DFT results

SevenNet-0 (machine-learned potential) run on trigonal Ti₃CaBa₂O₉ [P3̄m1, trigonal] finished: energy of formation = -3.11 eV/atom
GFN1-xTB (tight binding) run on moly disulfide (MoS₂), nanosheet, biaxial in-plane strain ε = -0.8% finished: calculated smallest direct gap = 1.511 eV
DFT (PBEsol) run on orthorhombic SnC₂O₆ [C222, orthorhombic] finished: calculated band gap = 2.33 eV
r2SCAN meta-GGA run on tetragonal Zn₂AgCo [P4/mmm, tetragonal], (001) biaxial strain, ε = -1% finished: calculated band gap = 0.00 eV
DFT-LDA run on orthorhombic GaScCu₂O₄ [Imm2, orthorhombic], at the lattice parameters of Cu₂InGaO₄ finished: calculated smallest direct gap = 1.383 eV
DFT-LDA run on monoclinic Sn₃Ge₃N₈ [Pm, monoclinic], ε_biax = -3% in the (001) plane, all other strains zero finished: mean electron mass = 0.22 m_e
rev-vdW-DF2 run on hexagonal ReNbS₂Te₂ [P6̄m2, hexagonal] finished: density of states within about 0.2 eV of the Fermi level = 1.023 states/eV per atom
PBE+U run on orthorhombic TaMnSr₃O₇ [Aea2, orthorhombic] finished: lattice constant a = 5.633 Å, lattice constant b = 5.633 Å, lattice constant c = 21.31 Å
DFT-LDA run on SnSi7 [P-43m], -0.5% biaxial strain in the (001) plane finished: energy relative to the unstrained cell = 0.502 meV/atom, mean in-plane stress, positive in tension = -0.759 GPa
r2SCAN meta-GGA run on cubic lead hafnium oxide [Pm3̄m, cubic] finished: bulk modulus = 185 GPa; vs observed: PbHfO3 (orthorhombic perovskite, Pbam): bulk modulus = 142 GPa
r2SCAN meta-GGA run on monoclinic Sn₃Ge₂Si [Cm, monoclinic] finished: energy of formation = 0.09 eV/atom
DFT (PBEsol) run on cubic Co₂NbGe [Fm3̄m, cubic], under an applied pressure of 8 GPa finished: lattice constant a = 5.810 Å, density = 9.599 g/cm³, mean distance to the nearest neighbour = 2.516 Å, mean distance from the Nb site to its 8 nearest neighbours = 2.516 Å
DFT (PBEsol) run on monoclinic SnIn₃ [C2/m, monoclinic] finished: lowest optical phonon at the zone centre (negative if imaginary) = 17.89 cm⁻¹
PET-OMat-S (machine-learned potential) run on hexagonal VNbTiN₃ [P6̄m2, hexagonal], P6̄m2-type order, 0% pairs of dissimilar atoms finished: energy relative to the P3m1 order = 14.30 meV/atom
r2SCAN meta-GGA run on Ta2WMoC4 [Amm2], +1.5% biaxial strain in the (010) plane finished: volume = 11.2 Å³/atom
DFT (PBEsol) run on orthorhombic TiGeSi₂O₈ [Immm, orthorhombic], (100) biaxial strain, ε = -2% finished: hole mass (harmonic mean over directions) = 1.357 m_e, energy relative to the unstrained cell = 10.29 meV/atom, mean in-plane stress, positive in tension = -9.490 GPa
PBE+D3(BJ) run on hexagonal MoW₂VSe₈ [P6̄m2, hexagonal] finished: energy of formation = -0.62 eV/atom
DFT-LDA run on cubic Sn₃SiC₄ [P4̄3m, cubic] finished: elastic constant C44 = 140.1 GPa, Poisson's ratio (Hill average) = 0.232, Vickers hardness (empirical estimate) = 16.04 GPa, longitudinal speed of sound in a polycrystal = 6.896 km/s, transverse speed of sound in a polycrystal = 4.073 km/s, elastic Debye temperature = 557.3 K
DFT (PBE) run on orthorhombic perovskite potassium metaniobate finished: bulk modulus = 101 GPa; vs observed: bulk modulus = 142 GPa (high-pressure X-ray diffraction)
DFT (PBE) run on orthorhombic WSnO₅ [Pmn2₁, orthorhombic] finished: lattice constant a = 3.817 Å, lattice constant b = 3.893 Å, lattice constant c = 13.66 Å, density = 6.259 g/cm³, mean distance to the nearest neighbour = 1.900 Å, shortest distance from O to its first shell of neighbours = 1.788 Å
r²SCAN+D3(BJ) run on monoclinic PtHfSe₄ [P2/m, monoclinic], (100) biaxial strain, ε = -0.5% finished: energy relative to the unstrained cell = 0.484 meV/atom, mean in-plane stress, positive in tension = -0.658 GPa
DFT (PBE) run on tetragonal Zr₂LaNaO₆ [P4/mmm, tetragonal], under an applied pressure of 2 GPa finished: change in volume = -1.240 %
DFT-LDA run on orthorhombic lead zirconate titanate 50/50 (Pb₂ZrTiO₆) [Amm2, orthorhombic] finished: energy of formation = -2.74 eV/atom
HSE06 hybrid DFT run on rhombohedral Na₆PBi [R3̄m, rhombohedral], (0001) biaxial strain, ε = +1.2% finished: calculated band gap = 0.46 eV
PET-OMat-S (machine-learned potential) run on tetragonal Al₄Ni₁₅Ti [P4/mmm, tetragonal], (110) biaxial strain, ε = -0.75% finished: energy relative to the unstrained cell = 1.450 meV/atom, mean in-plane stress, positive in tension = -2.766 GPa
DFT (PBE) run on stannite Cu2CdSnSe4 [I-42m], +3% biaxial strain in the (001) plane, other dimensions held finished: mean distance to the nearest neighbour = 2.547 Å, shortest distance from Cu to its first shell of neighbours = 2.495 Å, longest distance from Cu to its first shell of neighbours = 2.495 Å
MACE-MPA-0 (machine-learned potential) run on tetragonal TaZrPb₂O₆ [P4/mmm, tetragonal] finished: volume = 14.3 Å³/atom
DFT (PBEsol) run on NiCuSn2 [P3m1] finished: volume = 17.4 Å³/atom
r2SCAN meta-GGA run on rhombohedral BeMgSe₂ [R3̄m, rhombohedral] finished: calculated band gap = 1.42 eV
HSE06 hybrid DFT run on alpha-calcium difluoride finished: calculated band gap = 9.45 eV; vs observed: band gap = 12.6 eV
vdW-DF run on orthorhombic SnCdMg₂O₄ [Pmm2, orthorhombic] finished: volume = 18.6 Å³/atom
DFT (PBE) run on orthorhombic Nb₂AsP [Imm2, orthorhombic], ε_biax = -2.25% in the (001) plane, all other strains zero finished: calculated band gap = 0.00 eV